compound; system; experimental value; theory; VBM depth below vacuum [eV]
sphalerite (zinc sulfide); (110) surface plane, film thickness 7.6 Å; ionisation energy = 7.5 eV ((110) face, photoemission); LDA; 6.31
α-HGaO2(010); film thickness 7.4 Å; -; HSE06@PBE; 8.02
CuPt-type Ga0.5In0.5As(11-20); film thickness 8.3 Å; -; LDA; 5.16
zirconium silicate; (001) film, thickness of about 13 Å, with substitution of the outermost O by Se; -; PBEsol; 4.77